[PBE+D4] rock-salt CsBr in Fm-3m, -4.5% biaxial strain in the (001) plane (remark: without LO-TO splitting): highest phonon wavenumber at q = 0 (without LO–TO splitting) = 99 cm^-1 [experiment: unstrained CsBr (Pm-3m): highest zone-centre phonon 76.39 cm⁻¹ (measured phonon dispersion)]
[PET-OMAD-S (machine-learned potential)] monoclinic Cd5Mg3Te8 in Cm, monoclinic: E_f = -0.54 eV atom⁻¹
[PET-OMat-S (machine-learned potential)] tetragonal AgAu2N in P4/mmm, tetragonal: lowest Γ-point phonon frequency excluding acoustic modes (imaginary reported as negative) = 18.57 cm^-1
[DFT (PBEsol)] InAlN2 in P3m1, +1.5% uniaxial strain along [0001], other dimensions held: mean distance to the closest neighbouring atom = 1.965 Å, shortest In–neighbor distance in the first coordination shell = 2.106 Å, longest In–neighbour distance in the first coordination sphere = 2.197 Å
[DFT (PBE)] westerveldite (iron arsenide), +2.4% biaxial strain in the (010) plane: largest local spin magnetic moment μ_spin = 1.273 Bohr magnetons, average of the two in-plane principal stresses (tension taken as positive) = 5.897 GPa [experiment: unstrained FeAs (MnP type, Pnma): ordered moment 0.51 μB (for Fe, double-helix order)]
[vdW-DF-cx] rhombohedral Ga3O6Ti in R3, rhombohedral: net spin moment = 0.09 μB per atom
[DFT (PBE)] orthorhombic Cu3Ni3Sn2 in Pmm2, orthorhombic, +3.6% uniaxial strain along [001]: unit-cell edge length a = 4.301 Å, unit-cell edge length b = 5.351 Å, unit-cell parameter c = 4.809 Å, volumetric mass density = 9.064 g/cm^3, mean distance to the closest neighbouring atom = 2.620 Å, shortest Ni–neighbor distance in the first coordination shell = 2.583 Å
[DFT (PBE)] tetragonal Hf3NbO8 in I-42m, tetragonal: E_f = -3.11 eV atom⁻¹
[DFT (PBE)] tetragonal O6Pb2SnTi in P4/mmm, tetragonal, at 15 GPa: atomic volume = 12.3 Å³/atom
[GFN1-xTB (tight binding)] trigonal Mo4SSe7 in P3m1, trigonal, +0.5% biaxial strain in the (0001) plane (remark: doubtful: it relaxed to a cell whose proportions differ from the given one's by over 8%): atomic volume = 20.1 Å³/atom
[DFT-LDA] MnFeCo in P3m1: theoretical band gap Eg = 0.00 eV
[DFT (PBE)] orthorhombic NbO8TiW2 in Cmm2, orthorhombic: atomic volume = 11.4 Å³/atom
[PET-OMAD-S (machine-learned potential)] MgZn4S5 in R3m, +3% biaxial strain in the (0001) plane: total energy per atom referenced to zero strain = 15.02 meV atom⁻¹, average of the two in-plane principal stresses (tension taken as positive) = 3.859 GPa
[DFT (PBEsol)] rhombohedral silver sulfide iodide in R32, rhombohedral (remark: doubtful: it includes the strain energy of another functional's geometry): E_f = -0.09 eV atom⁻¹
[DFT-LDA] TaWAl10 in P312, +2.4% uniaxial strain along [11-20] (remark: doubtful): electronic density of states near the Fermi level (within about 0.4 eV) = 0.299 states/eV per atom
[DFT-LDA] trigonal AlGaSb2 in P3m1, trigonal, +1% uniaxial strain along [1-100]: lowest Γ-point phonon frequency excluding acoustic modes (imaginary reported as negative) = 40.40 cm^-1
[GW (G0W0@PBE)] zinc blende aluminum nitride, -0.8% biaxial strain in the (110) plane: theoretical Eg (direct) = 5.676 eV [experiment: AlN (F-43m): smallest direct gap 5.93 eV (film, spectroscopic ellipsometry)]
[GFN1-xTB (tight binding)] trigonal Bi3SeTe2 in P3m1, trigonal, -0.8% biaxial strain in the (0001) plane: atomic volume = 29.4 Å³/atom
[PET-OMAD-S (machine-learned potential)] tetragonal BaS6SnTi2 in P4/mmm, tetragonal (remark: without LO-TO splitting): highest phonon wavenumber at q = 0 (without LO–TO splitting) = 404 cm^-1
[PBE+SOC] tetragonal copper(II) selenide in P4/nmm, tetragonal: electronic density of states near the Fermi level (within about 0.2 eV) = 0.682 states/eV per atom
[r2SCANh] YTaIBr7 in P1: theoretical Eg (direct) = 2.190 eV
[PBEsol+D3(BJ)] monoclinic As4LaMg4Na in P2/m, monoclinic: theoretical Eg (direct) = 0.834 eV
[DFT (PBE)] B2 nickel monoaluminide: volumetric mass density = 5.879 g/cm^3, mean distance to the closest neighbouring atom = 2.505 Å, unit-cell edge length a = 2.892 Å, minimum distance from Ni to any other atom = 2.505 Å [experiment: density 5.9 g/cm³ (B2, approximate), a = 2.91 Å (β, ordered bcc)]
[MACE-MPA-0 (machine-learned potential)] tetragonal Co6FeMn in P4/mmm, tetragonal, -0.8% uniaxial strain along [110]: atomic volume = 11.2 Å³/atom
[MACE-MPA-0 (machine-learned potential)] orthorhombic Ge2Si2TaTi in F222, orthorhombic, -1.6% biaxial strain in the (001) plane: total energy per atom referenced to zero strain = 8.690 meV atom⁻¹, average of the two in-plane principal stresses (tension taken as positive) = -5.802 GPa
[DFT (PBE)] cubic platinum in Fm-3m, cubic: elastic constant C44 = 60.21 GPa, Hill-averaged Poisson ratio = 0.401, longitudinal sound velocity vl (polycrystalline) = 3.928 km/s, shear sound speed (polycrystalline) = 1.597 km/s, elastic-constant Debye temperature TD = 215.3 K [experiment: C44 73.4 GPa (single crystal, 300 K, inelastic X-ray scattering), Poisson's ratio 0.38 (polycrystal, 295 K), longitudinal speed of sound 3.96 km/s (polycrystal, 293 K), transverse speed of sound 1.73 km/s (293 K), Debye temperature 225 K]
[DFT-LDA] monoclinic AlGaLa2O6 in C2/m, monoclinic, +1% biaxial strain in the (001) plane, other dimensions held: mean distance to the closest neighbouring atom = 2.005 Å, shortest Al–neighbor distance in the first coordination shell = 1.896 Å, longest Al–neighbour distance in the first coordination sphere = 1.900 Å
[r2SCAN meta-GGA] orthorhombic Co9NbTi2 in Cmmm, orthorhombic, +1.2% uniaxial strain along [100]: electronic density of states near the Fermi level (within about 0.4 eV) = 1.081 states/eV per atom, total energy per atom referenced to zero strain = 1.559 meV atom⁻¹, tension-positive uniaxial stress = 4.041 GPa
[r2SCAN meta-GGA] cubic AgY in Pm-3m, cubic (remark: without LO-TO splitting): highest phonon wavenumber at q = 0 (without LO–TO splitting) = 122 cm^-1
[BLYP] trigonal Mg3S2Se in P3m1, trigonal (remark: doubtful: it includes the strain energy of another functional's geometry): E_f = -1.63 eV atom⁻¹
[DFT (PBE)] rhombohedral yttrium orthoaluminate in R-3c, rhombohedral, +2% biaxial strain in the (0001) plane: atomic volume = 10.6 Å³/atom [experiment: unstrained YAlO3 (P63/mmc): volume 12.34 Å³/atom (diffraction)]
[DFT (PBEsol)] orthorhombic CoFePdRu in Pmmm, orthorhombic, on the lattice of FeCoPdNi: net spin moment = 0.89 μB per atom